Simulation summary

r2SCAN meta-GGA run on monoclinic Mn2Se3 (#11) finished: volume = 21.3 A^3/atom
r2SCAN meta-GGA run on Heusler TaCo2Al, biaxially strained by +2% in the (110) plane finished: density of electronic states g(E) within roughly 0.2 eV on either side of the Fermi level = 0.205 states/eV per atom, avg. Fermi velocity vF = 4.839 10⁵ m/s, spin polarization P close to the Fermi level = 99.99 %, largest local magnetic moment (spin contribution) = 1.171 μB; vs experiment: unstrained TaCo2Al (Fm-3m): ordered moment 0.75 μB (for Co)
HSE06 hybrid DFT run on Zr2NbSn2Se10 (P3m1) finished: computed energy band gap = 0.00 eV
PBEsol+DMFT run on tetragonal TiMnPt2 (#123), same cell size and shape as ZrMnPt2 finished: maximum PM-phase persistent d-shell moment = 3.300 μB, largest instantaneous d-shell magnetic moment = 3.535 μB
DFT (PBEsol) run on orthorhombic Mo3PtB4 (#47) finished: volume = 10.3 A^3/atom
HSE06 hybrid DFT run on orthorhombic RuBi2 (#58) (remark: without LO-TO splitting) finished: highest-frequency Γ mode without LO–TO splitting = 221 1/cm
optB88-vdW run on rhombohedral V2Mn3CoSn2 (#160) finished: volume = 13.4 A^3/atom
r2SCAN meta-GGA run on orthorhombic Ni2Co7 (#71), same cell size and shape as Ni2Cu7 finished: mean nearest-neighbour distance = 2.503 angstrom, mean Co-site bond distance (CN = 12) = 2.510 angstrom
AM05 run on NiAs-type NbS (#194) finished: density of electronic states g(E) within roughly 0.2 eV on either side of the Fermi level = 0.653 states/eV per atom, avg. Fermi velocity vF = 5.438 10⁵ m/s, shear modulus (VRH average) = 111.9 GPa, aggregate Young's modulus Y (VRH) = 284.0 GPa, c11 = 284.7 GPa, c12 = 151.0 GPa
HSE06+D3 run on triclinic C2H7N3O2 (#2) finished: length of lattice vector a = 4.266 angstrom, unit-cell edge length b = 6.252 angstrom, lattice constant c = 8.490 angstrom, density = 1.607 g/cm³, mean nearest-neighbour distance = 1.125 angstrom, minimum first-shell distance around C = 1.088 angstrom; vs experiment: a = 4.345, b = 6.295, c = 8.543 Å (single crystal, 293 K, single-crystal X-ray diffraction, on the paper's own axes)
DFT (PBEsol) run on B1 NaF, biaxially strained by -1.6% in the (001) plane finished: electron effective mass = 0.56 m_0
rigid-ion Morse (force field) run on trigonal BaSrSc4O8 (#162) finished: volume = 17.4 A^3/atom